DFT results

Crystal	Symmetry	Case	Theory	Remark	E_f [eV/atom]	measured
Ga₂IrLi₂Ni₂Ru	P4̄m2	superlattice, 1/1 stacking	SevenNet-l3i5 (machine-learned potential)	-	-0.28	-
Hf3Sn	Pm-3n	-	DFT-PBEsol	-	-0.27	-
CsGdSe₂	R3̄m	-	MACE-MPA-0+D3(BJ) (machine-learned potential)	-	-1.80	-
Au₂NiZn	P4/mmm	-	rSCAN	doubtful: it includes the strain energy of another functional's geometry	-0.13	-
Cs₂LuScTe₄	R3̄m	superlattice, 1/1 stacking	PET-OMat-S+D3(BJ) (machine-learned potential)	-	-1.30	-
AsCuSe	Pnma	-	LAK	doubtful: it includes the strain energy of another functional's geometry	-0.20	-
Fe₄GeSiTi₂	P4/nmm	superlattice, 2/2 stacking	PET-OMat-S+D3(BJ) (machine-learned potential)	-	-0.69	-
GeIr	P6₃/mmc	-	RPA@r2SCAN	-	-0.24	GeIr (Pnma): formation enthalpy -66.2 kJ/mol (by direct synthesis calorimetry)
niobium diarsenide	C2/m	-	DFT-PBEsol	-	-0.60	-
CrMoP₂	P6̄m2	superlattice, 4/4 stacking	vdW-DF2	doubtful: it includes the strain energy of another functional's geometry	-0.23	-
CNbZr	P3m1	superlattice, 3/3 stacking	DFT-HSE06	doubtful: it includes the strain energy of another functional's geometry	-0.65	-
La₂N₂Ni₂SiSn	P4mm	superlattice, 1/1 stacking	r2SCAN+rVV10	-	-1.03	-